DFT results

With r2SCAN+D3(BJ), we obtain for indium aluminum nitride (InAl4N5) (space group I-4m2, tetragonal) a minimum optical phonon frequency ω_min at the Γ point (imaginary modes negative) of 120.9 cm^-1, a mean clamped-ion dielectric constant of 4.750, a zero-frequency electronic refractive index (directional average) of 2.179 and an optical birefringence (extraordinary minus ordinary) of 0.017. In the lab, Al0.8In0.2N (alloy, P63mc) shows an electronic permittivity of 4.8 (film, along c, 300 K, spectroscopic ellipsometry) and a size of the birefringence of 0.068 (film, at 413 nm, optically positive, spectroscopic ellipsometry).

With DFT-PBEsol, we obtain for scandium indium sulfide (ScInS2) (space group R3m, rhombohedral) a minimum optical phonon frequency ω_min at the Γ point (imaginary modes negative) of 47.50 cm^-1.